Compound, Symmetry, Method, Remark, Formation energy [eV/atom], expt.
beryllium diphosphide, "C2/c, monoclinic", r2SCAN+rVV10, -, -0.40, -
Zr2TaTiO8, "C222, orthorhombic", optPBE-vdW, doubtful: it includes the strain energy of another functional's geometry, -3.35, -
MgZn3SeTe3, Pmm2, PBEsol, -, -0.57, -
TaV5W6, "Immm, orthorhombic", r2SCAN, -, -0.06, -
Cu2ZnI4, "I-42m, tetragonal", r2SCAN+D3(BJ)-ATM, -, -0.60, -
MgBrAt, "C2/m, monoclinic", PBEsol, doubtful: it includes the strain energy of another functional's geometry, -1.33, -
TiIr3, "P63/mmc, hexagonal", r2SCAN+SOC, -, -0.72, -
Ru2Co8In5Ga, "I4/mmm, tetragonal", PET-OMat-S (machine-learned potential), -, 0.15, -
MgGa, "P-6m2, hexagonal", r2SCAN+SOC, -, -0.06, "MgGa (I41/a): formation enthalpy -21.07 kJ/mol (derived from measured fusion and liquid mixing enthalpies, fusion and mixing calorimetry)"
Ti4CuBi2, I4/mcm, PET-MAD-S 1.6 (machine-learned potential), -, -0.20, -
CsF2, "I4/mmm, tetragonal", r2SCAN, -, -1.87, -
Bi2STeCl2, "P3m1, trigonal", r2SCAN+rVV10, doubtful: it includes the strain energy of another functional's geometry, -0.74, -
Ag3Br2Cl2, "P-1, triclinic", HSE06, doubtful: it includes the strain energy of another functional's geometry, -0.45, -
AgCu9, "Cmmm, orthorhombic", MS-B86bl, doubtful: it includes the strain energy of another functional's geometry, 0.04, -
potassium germyl, "P21/m, monoclinic", HSE06, -, -0.14, -
BaCa2Mg, "P4/mmm, tetragonal", PBEsol, -, -0.01, -
hafnium oxide, "Pbcn, orthorhombic", r2SCAN, -, -3.78, "HfO2 (P21/c): formation enthalpy -1145 kJ/mol (298 K, Barin thermochemical tables)"
HfZrI4Cl2, "C2, monoclinic", LDA, doubtful: it includes the strain energy of another functional's geometry, -1.62, -
La2IrPd, "P21/m, monoclinic", N12, doubtful: it includes the strain energy of another functional's geometry, -0.72, -
Sr4Pd8Bi3Sb, Fmm2, HSE06, doubtful: it includes the strain energy of another functional's geometry, -0.83, -
LuPtSn, "P-62m, hexagonal", r2SCAN+SOC, doubtful: it includes the strain energy of another functional's geometry, -1.13, -
VPdTe4, "Cm, monoclinic", rVV10, -, -0.23, -
BaSrTaNbO6, "F-43m, cubic", LDA, -, -3.27, -
PdNiAuIn2, "P3m1, trigonal", r2SCAN, -, -0.25, -